Calculated properties

Q: What does rev-vdW-DF2 give for BN [P-6m2] (+3% biaxial strain in the (0001) plane) (remark: without LO-TO splitting)?
A: The highest zone-center phonon is 1187 cm⁻¹.
In the lab, unstrained BN (hexagonal, AA' stacking, P63/mmc) shows a highest zone-centre phonon of 1366 cm⁻¹ (Raman spectroscopy).